At the PW91 level, RbW in Pm-3m shows a volume per atom of 27.7 Å3/atom.
At the PET-OMAD-S (machine-learned potential) level, Sn2Ge in Fm-3m shows a volume per atom of 26.8 Å3/atom.
According to PET-OMAD-S (machine-learned potential), Sc3PbC in Pm-3m has a volume per atom of 18.3 Å3/atom.
According to PET-OMat-S (machine-learned potential), wurtzite ZnO in P63mc has a volume per atom of 12.4 Å3/atom. As measured, it has a volume of 11.80 Å³/atom (diffraction).
According to DFT (r2SCAN), TaTiC2 in P-4m2 has a volume per atom of 13.5 Å3/atom.
According to DFT (PBEsol), LaAuGe in P63mc (+1.6% uniaxial strain along [0001]) has a volume per atom of 23.1 Å3/atom. Experimentally, unstrained LaAuGe (P63mc) has a volume of 23.45 Å³/atom (diffraction).
At the DFT (PBEsol) level, monoclinic ZrO2 (under an applied pressure of 6 GPa) shows a volume per atom of 11.2 Å3/atom. In experiments on ZrO2 (P21/c) at ambient pressure, the volume is 11.72 Å³/atom (diffraction).
According to PET-OMAD-S (machine-learned potential), beta-Sn in I4_1/amd has a volume per atom of 26.8 Å3/atom. In experiments on Sn (I41/amd), the volume is 27.05 Å³/atom (diffraction).
According to DFT (PBE), sphalerite ZnSe (+1.5% (001) biaxial strain) has a volume per atom of 23.8 Å3/atom. Measurements on unstrained ZnSe (F-43m) find a volume of 22.76 Å³/atom (diffraction).
According to PET-OMAD-S (machine-learned potential), Na2PtH4 in I4/mmm has a volume per atom of 12.8 Å3/atom. When it is measured, the volume is 13.49 Å³/atom (diffraction).
According to optB88-vdW, K3NaF4 in Pm-3m has a volume per atom of 17.8 Å3/atom.
At the SCAN level, Ta3Ni in Pm-3m shows a volume per atom of 15.9 Å3/atom.
At the DFT (r2SCAN) level, WMoGe in P3m1 shows a volume per atom of 15.6 Å3/atom.
At the PET-OMat-S (machine-learned potential) level, Cu3P in P6_3/mmc shows a volume per atom of 12.7 Å3/atom. In experiments on Cu3P (P63cm), the volume is 12.48 Å³/atom (diffraction).
According to DFT-LDA, VMoC in I-4m2 has a volume per atom of 11.4 Å3/atom.
At the DFT (PBEsol) level, TiTaGe2 in P4/mmm shows a volume per atom of 15.8 Å3/atom.
According to SevenNet-l3i5 (machine-learned potential), wurtzite SiC has a volume per atom of 10.5 Å3/atom. Measurements on it find a volume of 10.34 Å³/atom (diffraction).
According to SCAN, CsCl-type LuZn has a volume per atom of 20.2 Å3/atom. As measured, it has a volume of 21.27 Å³/atom (diffraction).
At the DFT-LDA level, K in Im-3m (under an applied pressure of 2 GPa) shows a volume per atom of 47.6 Å3/atom. Measurements on K (Im-3m) at ambient pressure find a volume of 71.77 Å³/atom (66 K, diffraction).
At the DFT (PBEsol) level, wolframite-type InTaO4 shows a volume per atom of 12.1 Å3/atom. In experiments on it, the volume is 11.98 Å³/atom (diffraction).
According to PET-OMAD-S (machine-learned potential), Ruddlesden-Popper Sr2TiO4 in I4/mmm (under an applied pressure of 4 GPa) has a volume per atom of 13.0 Å3/atom. Experimentally, Sr2TiO4 (I4/mmm) at ambient pressure has a volume of 13.58 Å³/atom (diffraction).
At the GFN1-xTB (tight binding) level, beta-AgI in P6_3mc shows a volume per atom of 36.0 Å3/atom. In the lab, AgI (P63mc) shows a volume of 34.03 Å³/atom (diffraction).
At the DFT (r2SCAN) level, zinc-blende GaSb (under an applied pressure of 0.5 GPa) shows a volume per atom of 28.4 Å3/atom.
According to RPBE, Al in Fm-3m (-1% uniaxial strain along [110]) has a volume per atom of 16.7 Å3/atom. As measured, unstrained Al (Fm-3m) has a volume of 16.41 Å³/atom (diffraction).
At the DFT (PBE) level, c-BAs (under an applied pressure of 2.5 GPa) shows a volume per atom of 13.7 Å3/atom. In experiments on BAs (F-43m) at ambient pressure, the volume is 13.63 Å³/atom (diffraction).
At the DFT (PBEsol) level, CaPb in P4/mmm shows a volume per atom of 28.7 Å3/atom.
According to PET-OMat-S (machine-learned potential), Nowotny–Juza LiMgAs (under an applied pressure of 20 GPa) has a volume per atom of 15.4 Å3/atom.
At the EAM (force field) level, AgCuAl3 in P3m1 shows a volume per atom of 17.2 Å3/atom.
According to AM05, fcc Pt has a volume per atom of 14.9 Å3/atom. Experiment gives Pt (Fm-3m) a volume of 15.08 Å³/atom (diffraction).
At the DFT (PBEsol) level, Cu4I3Br in P-43m shows a volume per atom of 25.2 Å3/atom.
According to SCAN, GeSiC2 in R3m (+0.8% biaxial strain in the (0001) plane) has a volume per atom of 11.8 Å3/atom.
At the PET-OMAD-S (machine-learned potential) level, CdTe in Cmc2_1 shows a volume per atom of 34.3 Å3/atom. As measured, CdTe (F-43m) has a volume of 34.01 Å³/atom (diffraction).